| compound | symmetry | system | method | result | observed |
|---|---|---|---|---|---|
| IrVO4 | P21212 | - | r²SCAN | crystal density 8.63 g/cc; energy above the lowest-energy combination of other phases 59 meV atom⁻¹; energy of cohesion 5.60 eV/atom | - |
| NaOs2P2 | I4/mmm | - | r²SCAN | ΔHf -0.42 eV/atom | - |
| NbPdSi | Pnma | - | GGA-PBE | V/N 15.3 A^3/atom | - |
| Ba2Mn2PdSb4 | P4mm | - | r²SCAN | V/N 28.2 A^3/atom | - |
| Eu2TiWO6 | Fm-3m | - | r²SCAN | calculated band gap 0.00 eV | - |
| KTl2BSe3 | P2_1/m | gap: HSE06, wavelength: 589, thickness: 500 | r²SCAN | calculated Kane energy parameter of the lowest vertical band-to-band transition 0.02 eV | - |
| Co3Ga2Ge2 | R-3m | - | r²SCAN | ΔHf -0.10 eV/atom | - |
| LiHS | Ama2 | - | an optimally tuned hybrid (PBE-based) | calculated difference between the minimum direct gap and the fundamental gap with the optimally tuned hybrid functional 0.00 eV; tuned short-range Hartree–Fock exchange fraction 47.1 %; spread of the Wannier function used for tuning 1.67 Å² | - |
| K2Na5O2I3 | I4/mmm | - | r²SCAN | V/N 25.4 A^3/atom | - |
| GdIrIn | P-62m | - | r²SCAN | ΔHf -0.77 eV/atom | - |
| Li3AsF6 | C2/m | - | r²SCAN | ΔHf -2.77 eV/atom | - |
| spinel Lu2CdSe4 | - | - | HSE06+D3 | calculated direct band gap 1.49 eV; crystal density 6.90 g/cc; energy above the lowest-energy combination of other phases -5 meV atom⁻¹ | density = 6.7 g/cm³ (spinel) |
| LiFePdF6 | R3 | - | r²SCAN+U | highest magnetic moment on any atom 4.03 μB; Js 0.31 T | - |
| Cs2HgSnO4 | I-4 | - | r²SCAN+rVV10 | V/N 20.8 A^3/atom | - |
| Pb5Bi2O8 | I4/mmm | - | r²SCAN+rVV10 | total magnetic moment per atom 0.00 μ_B/atom | - |
| NaTaCl6 | P-31c | - | r²SCAN+rVV10 | ΔHf -1.78 eV/atom | NaTaCl6 (phase not stated): formation enthalpy = -1288.6 kJ/mol (single crystal, 298 K) |
| MgSiAs2 | P-42c | - | r²SCAN | total magnetic moment per atom 0.00 μ_B/atom | - |
| PtBr4 | P2/c | - | r²SCAN+D4 | ΔHf -0.32 eV/atom | PtBr4 (Pbca): formation enthalpy = -156.5 kJ/mol, or -0.3244 eV/atom (298 K) |
| CoS2 | C2/m | - | GGA-PBEsol | V/N 13.9 A^3/atom | CoS2 (Pa-3): volume = 14.16 Å³/atom (295 K, diffraction) |
| AlP3O9 | C2/c | - | DD-r²SCANH | Eg^dir − Eg (DD-r2SCANH) 0.19 eV | - |
| Cs2Pt3S4 | P6_3/mmc | - | r²SCAN+rVV10 | ΔHf -0.86 eV/atom | - |
| NiTcO3 | R32 | transition: Néel | PBE force theorem | θCW (magnetic force theorem) -671 K; force-theorem magnon bandwidth 304 meV; magnon speed vm (force theorem) 94.0 km/s | - |
| Tl3Hg2F7 | I4/mmm | - | r²SCAN | crystal density 8.24 g/cc; energy above the lowest-energy combination of other phases 61 meV atom⁻¹; energy of cohesion 2.82 eV/atom | - |
| LiTlO2 | I4_1/amd | - | r²SCAN+rVV10 | total magnetic moment per atom 0.00 μ_B/atom | - |
| UB | Amm2 | - | r²SCAN | total magnetic moment per atom 0.12 μ_B/atom | - |
| Heusler LaCu2In | - | no spin | GGA-PBE | V/N 20.6 A^3/atom | LaCu2In (Fm-3m): volume = 20.14 Å³/atom (diffraction) |
| Be2MnF6 | C2 | - | GGA-PBE | total magnetic moment per atom 0.00 μ_B/atom | - |
| CsTl2NbSe4 | I-42m | - | r²SCAN+rVV10 | modulus of rigidity 7 GPa; Young's modulus 19 GPa | - |
| Cs2SiF6 | P-3m1 | - | DD-r²SCANH with spin-orbit coupling | calculated band gap 13.07 eV | - |
| MnS2 | P21/c | - | r²SCAN | total magnetic moment per atom 0.00 μ_B/atom | - |
| PbPd2O6 | P-31m | - | r²SCAN+rVV10 | V/N 11.7 A^3/atom | - |
| W8B2C7 | R-3m | - | r²SCAN | V/N 10.2 A^3/atom | - |